compound; space group; case; functional; remark; result; lab value
La₅Mg₄Ga₄; I4/m; -; r²SCAN; -; "EFG Vzz (Mg) 0.96 ×10²¹ V/m²; EFG asymmetry parameter η at the Mg site 0.18; magnitude of the Mg quadrupole coupling constant 4.63 MHz; maximum magnesium nuclear quadrupole resonance (NQR) frequency 1.38 MHz; EFG Vzz (Ga) 3.98 ×10²¹ V/m²; EFG asymmetry parameter η at the Ga site 0.60"; -
NiIrS₄; P2₁/c; 193Ir Mössbauer spectrum; r²SCAN; -; EFG asymmetry parameter η at the Ir site 0.98; -
Sr₂GeO₄; Ama2; -; r²SCAN; -; "single-axis rms displacement u_rms (Sr, 0 K) 0.044 angstrom; single-axis rms displacement u_rms (Ge, 0 K) 0.038 angstrom; single-axis rms displacement u_rms (O, 0 K) 0.063 angstrom"; -
ScMn₃Ni₈; P3m1; -; r2SCAN with spin–orbit coupling; -; "anisotropy constant K 0.60 MJ/m³; magnetocrystalline anisotropy (MCA) 0.051 meV per magnetic atom; anisotropy field 1.2 T; magnetic hardness parameter κ 0.69; theoretical maximum energy product 317 kJ/m³"; -
cubic SrTl(111) on a rhombohedral Bi₃Se₄(0001) substrate; -; -; r2SCAN+rVV10; -; "work per unit area to separate the interface into two free surfaces 1.84 J/m²; shortest nearest-neighbor distance across the interface 2.77 angstrom; work function difference (film minus the substrate) -2.19 eV"; -
CaCoO(AsO₄); P2₁2₁2₁; -; r2SCAN+U; -; electron m* (∥ a) 4.7 m0; -
scheelite-type CaMoO4; I41/a; interstitial Mo, in the growth that favours it most; r2SCAN with HSE06 band edges; further charges may be stable; E_f(q = +1, EF = E_VBM) -1.21 eV; -
CuScOTe; P4/nmm; -; r²SCAN; -; electron polaron effective mass 2.5 m0; -
dolomite-type BaTi(BO₃)₂; -; La on the Ba site, in the growth regime where the defect forms most readily; r2SCAN with HSE06 band edges; "further charges may be stable; The perfect crystal gains by a distortion that a defect or a carrier set off in another calculation, so it is probably unstable at 0 K, and these numbers are for the undistorted form"; "E_f(q = +1, EF = E_VBM) -2.82 eV; E_f(q = 0, EF = E_VBM) 0.54 eV"; -
BaV₂O₅(SeO₃); Pnma; geometry: r2SCAN; G₀W₀@r2SCAN; -; calculated Eg (direct) 3.45 eV; band gap = 2.13 eV (powder, UV-vis diffuse reflectance)
In₀.₁₈₇₅Al₀.₈₁₂₅N–In₀.₀₆₂₅Ga₀.₉₃₇₅N heterointerface, strained to ZnO (0001); -; -; HSE06 with spin–orbit coupling; this method failed a lab check: barrier for holes; band offset VBM(first layer) − VBM(second layer) -0.369 eV; -
Y₄C₂Sb; Cmcm; -; r²SCAN; -; product of resistivity and electron mean free path along the least favourable axis 860 ×10⁻¹⁶ Ω m²; -